Calculated properties

Q: What does optPBE-vdW give for CaGa2Sb (space group P4/mmm)?
A: The E_form is -0.42 eV per atom.

Q: What does DFT (PBEsol) give for Mn3Fe2Co3 (space group Pmm2) (remark: doubtful)?
A: The average volume per atom is 10.1 A^3/atom.

Q: What does DFT (r2SCAN) give for NbV2C (space group Cmcm)?
A: The average volume per atom is 11.9 A^3/atom.

Q: What does DFT (PBEsol) give for CoCu4In7 (space group Cmm2)?
A: The E_form is 0.07 eV per atom.

Task: estimate the DFT (LDA) result for RbReF6 (space group Fm-3m) (remark: doubtful: it includes the strain energy of another functional's geometry).
Answer: E_form -2.54 eV per atom

Q: What does SevenNet-l3i5 (machine-learned potential) give for La4NiAg2Ga (space group R-3m) (remark: without LO-TO splitting)?
A: The ω_max(Γ) is 106 1/cm.

Task: estimate the DFT (PBEsol) result for PtFe4Ni3 (space group C2) (+1.5% uniaxial deformation along [100]).
Answer: unit-cell edge length a 5.144 Å, lattice parameter b 10.15 Å, c 4.362 Å, volumetric mass density 10.66 g cm⁻³, average nearest-neighbor distance ⟨dNN⟩ 2.461 Å and shortest Pt nearest-neighbour distance 2.543 Å

Q: What does GW (G0W0 from HSE06) give for Ag2CO3 (space group P21/m)?
A: The calculated Eg is 2.82 eV.
Experiment gives it a band gap of 2.5 eV (monoclinic).

Q: What does HSE12s give for YTiNi (space group Pnma)?
A: The average volume per atom is 19.1 A^3/atom.

Q: What does DFT (r2SCAN) give for Mg4CuO5 (space group Immm)?
A: The net magnetic moment μ is 0.10 μB/atom.

Q: What does PET-OMat-S (machine-learned potential) give for Sr2AlNbO6 (space group Fm-3m) (-1.5% biaxial strain in the (001) plane)?
A: The average volume per atom is 12.0 A^3/atom.

Q: What does DFT (r2SCAN) give for CaZnCdWO6 (space group R3)?
A: The harmonic mean of the directional hole effective masses is 2.692 m0 and the median optical transition energy is 7.399 eV.

Q: What does N12 give for ScGaSi2 (space group P-3m1)?
A: The average volume per atom is 16.6 A^3/atom.

Task: estimate the HISS result for C4H9NO4Se (space group Pc) (at 4 GPa).
Answer: calculated direct band gap 5.586 eV and harmonic mean of the directional hole effective masses 1.430 m0

Q: What does DFT (r2SCAN) give for HfTi5C4 (space group P3m1) (under 12 GPa)?
A: The calculated Eg is 0.00 eV.

Task: estimate the PBE0 result for ZrRuFeGe (space group F-43m).
Answer: strong optical absorption onset E_onset at 10 μm⁻¹ 2.275 eV, reflectance at 589 nm 45.45 %, n(589 nm) 5.128, imaginary refractive index (589 nm) 0.222, n(193 nm) 2.522 and imaginary refractive index (193 nm) 3.267

Q: What does TASK give for Ba2MgS3 (space group P-3m1)?
A: The calculated Eg is 3.32 eV.

Task: estimate the hybrid DFT (HSE06) result for In2AlGaP2As2 (space group Cmm2).
Answer: volumetric mass density 4.627 g cm⁻³ and average nearest-neighbor distance ⟨dNN⟩ 2.455 Å

Q: What does CAM-B3LYP give for Li2TiBr6 (space group P-31m)?
A: The calculated Eg is 5.65 eV.

Task: estimate the HSE06+D3 result for C5H7Br2N5 (space group Pnma).
Answer: calculated Eg 3.56 eV

Q: What does DFT (PBEsol) give for Ca3Zn2Ga (space group P-3m1) (+0.5% isotropic strain within the (10-10) plane)?
A: The average volume per atom is 23.7 A^3/atom.

Task: estimate the r2SCAN0 result for SrTaCl7 (space group P21/m).
Answer: calculated direct band gap 4.516 eV

Q: What does hybrid DFT (HSE06) give for CrPt12Zn3 (space group P4/mmm)?
A: The calculated Eg is 0.00 eV.

Q: What does EAM (force field) give for TaW5Mo (space group Fmm2)?
A: The average volume per atom is 16.1 A^3/atom.

Task: estimate the DFT (PBEsol) result for Nb (space group Pm-3n).
Answer: average volume per atom 17.9 A^3/atom
Experimentally, Nb (Im-3m) has a volume of 18.07 Å³/atom (diffraction).

Task: estimate the WC result for SrYFe2O5 (space group P4/mmm).
Answer: DOS near EF (about ±0.2 eV) 0.434 states/eV per atom, spin polarisation near the Fermi level -41.36 % and maximum local spin moment 3.099 μ_B

Q: What does hybrid DFT (HSE06) give for ZnGa2SSe3 (space group P1)?
A: The unit-cell edge length a is 5.525 Å, the lattice parameter b is 5.547 Å, the c is 6.651 Å, the volumetric mass density is 4.752 g cm⁻³ and the average nearest-neighbor distance ⟨dNN⟩ is 2.359 Å.

Q: What does DFT (r2SCAN) give for NbIrCuAl5 (space group P3m1)?
A: The average volume per atom is 15.5 A^3/atom.

Task: estimate the DFT (r2SCAN) result for RhAs (space group Pnma) (+0.8% uniaxial strain along [001]).
Answer: DOS near EF (about ±0.2 eV) 0.438 states/eV per atom, energy relative to the unstrained structure 0.444 meV per atom and axial stress under uniaxial loading (tensile positive) 1.182 GPa

Task: estimate the r2SCAN+rVV10 result for Sc2ZrNiCu2Al3 (space group Amm2) (+1.5% biaxial strain in the (100) plane).
Answer: DOS near EF (about ±0.2 eV) 0.465 states/eV per atom and average in-plane stress (tensile positive) 1.174 GPa

Task: estimate the SOGGA result for NiGaSe2 (space group Pmm2) (remark: doubtful: it includes the strain energy of another functional's geometry).
Answer: ΔE vs. I-42d order -5.286 meV per atom

Task: estimate the r2SCAN+D3(BJ) result for C12H16Cl2AgN4O8 (space group P-1).
Answer: average volume per atom 9.7 A^3/atom